With PBE+D3(BJ), we obtain for ordered In0.75Ga0.25Se0.75S0.25 (No. 156) ((0001) in-plane biaxial strain of -3%) a volume of 26 Å^3/atom.

Calculations on CoPt2Cu (No. 166) with PET-OMat-S (machine-learned potential) yield a volume of 14 Å^3/atom.

With MACE-MPA-0+D3(BJ) (machine-learned potential), we obtain for NaZnCO3F (P-6m2) (at 2 GPa) a volume of 11 Å^3/atom.

Calculations on MnAl4O7 (No. 15) with PBE+U yield a volume of 12 Å^3/atom.

Calculations on CsKRuF6 (No. 216) with PBE yield a volume of 20 Å^3/atom.

Calculations on WMoN2 (Pmma) with PBE yield a volume of 10 Å^3/atom.

Calculations on IrNiSi (No. 216) with PBE yield a volume of 14 Å^3/atom.

With PBEsol, we obtain for ordered Cd0.5Zn0.5S (No. 156) (+2% [0001] uniaxial strain) a volume of 22 Å^3/atom.

Calculations on HfSSe (No. 11) (-0.8% [001] uniaxial strain) with PBE+D3(BJ) yield a volume of 23 Å^3/atom.

Experiment gives LiI (Fm-3m) a volume of 27.00 Å³/atom (diffraction). Calculations on LiI (No. 139) with r2SCAN+rVV10 yield a volume of 31 Å^3/atom.

With rigid-ion Morse (force field), we obtain for ordered Sn0.75Si0.25O2 (No. 65) a volume of 11 Å^3/atom.

Calculations on Y3Sc4N7 (No. 166) (ordered, space group R-3m, 43% unlike pairs) with r2SCAN yield a volume of 13 Å^3/atom.

With PET-OMat-S (machine-learned potential), we obtain for W2C (No. 60) a volume of 13 Å^3/atom.

Calculations on ordered Ge0.5Si0.5O2 (No. 65) with PET-OMAD-S+D3(BJ) (machine-learned potential) yield a volume of 9 Å^3/atom.

Calculations on GaBP2 (No. 160) ((0001) in-plane biaxial strain of -3%) with LAK yield a volume of 15 Å^3/atom.

With PBEsol, we obtain for ordered Zr0.5Ti0.5Si0.5Ge0.5 (No. 6) (-0.8% [010] uniaxial strain) a volume of 16 Å^3/atom.

Calculations on Sn2WTeS8 (No. 25) with PBEsol (remark: doubtful: the cells may differ in a second way, such as a distortion that only some of them made, so their differences needn't come from the stated change) yield a volume of 22 Å^3/atom.

Experimentally, ZrOs2 (P63/mmc) at ambient pressure has a volume of 16.57 Å³/atom (diffraction). Calculations on ZrOs2 (P63/mmc) (at 1.5 GPa) with r2SCAN yield a volume of 17 Å^3/atom.

Calculations on SiGe (P21/m) with r2SCAN yield a volume of 21 Å^3/atom.

With MACE-MPA-0+D3(BJ) (machine-learned potential), we obtain for Zn2AsI (P3m1) a volume of 28 Å^3/atom.

With PBEsol, we obtain for CoIrNi2CuAl5 (No. 6) a volume of 12 Å^3/atom.

With PBE, we obtain for MgZn2O3 (No. 156) (ordered, space group P3m1, 33% unlike pairs) a volume of 12 Å^3/atom.

With PBEsol, we obtain for LiMg2Pt (Fm-3m) (+0.5% biaxial strain in the (001) plane) a volume of 16 Å^3/atom.

With EAM (force field), we obtain for WCo3PtNi3 (No. 115) (+1% [110] uniaxial strain) a volume of 12 Å^3/atom.